[GGA-PBEsol] Rb2CsCl3 (P-3m1): atomic volume = 31.0 Å³ per atom
[PW91] MgZnSSe (Pmm2): atomic volume = 23.9 Å³ per atom
[GGA-PBEsol] HfRh3 (Pm-3m), -3.6% biaxial strain in the (001) plane: atomic volume = 14.3 Å³ per atom [lab value: unstrained HfRh3 (Pm-3m): volume = 14.96 Å³/atom (diffraction)]
[GGA-PBE] Ru2AlTi (P4/mmm): atomic volume = 14.1 Å³ per atom
[r2SCAN meta-GGA] MoTi2CN2 (I4mm): atomic volume = 9.9 Å³ per atom
[GGA-PBEsol] SnAuY (P6_3mc): atomic volume = 22.8 Å³ per atom [lab value: volume = 22.87 Å³/atom (diffraction)]
[r2SCAN meta-GGA] VNb2N3 (P-6m2): atomic volume = 10.1 Å³ per atom
[r2SCAN meta-GGA] Al4Cu (I4/m): atomic volume = 15.0 Å³ per atom
[r2SCAN meta-GGA] SnAg (P-3m1): atomic volume = 22.5 Å³ per atom
[GGA-PBEsol] PbSc3C (Pm-3m): atomic volume = 18.3 Å³ per atom
[PBEsol+D3(BJ)] zinc-blende BP, (001) plane strained biaxially by -2.4%: atomic volume = 10.9 Å³ per atom [lab value: unstrained BP (F-43m): volume = 11.77 Å³/atom (diffraction)]
[PET-OMAD-S (machine-learned potential)] AgCu3I4 (P-43m): atomic volume = 28.1 Å³ per atom
[PET-OMAD-S (machine-learned potential)] PbSnSeTe (R3m): atomic volume = 29.7 Å³ per atom
[GFN1-xTB (tight binding)] diamond cubic Sn, under an applied pressure of 4 GPa: atomic volume = 32.4 Å³ per atom [lab value: Sn (Fd-3m) at ambient pressure: volume = 34.19 Å³/atom (diffraction)]
[PET-OMAD-S+D3(BJ) (machine-learned potential)] CaCl2 (Fm-3m): atomic volume = 23.4 Å³ per atom [lab value: CaCl2 (Pnnm): volume = 28.09 Å³/atom (diffraction)]
[GGA-PBE] D022 TaAl3 (I4/mmm), -3.6% biaxial strain in the (110) plane: atomic volume = 15.0 Å³ per atom [lab value: unstrained TaAl3 (I4/mmm): volume = 15.75 Å³/atom (293 K, diffraction)]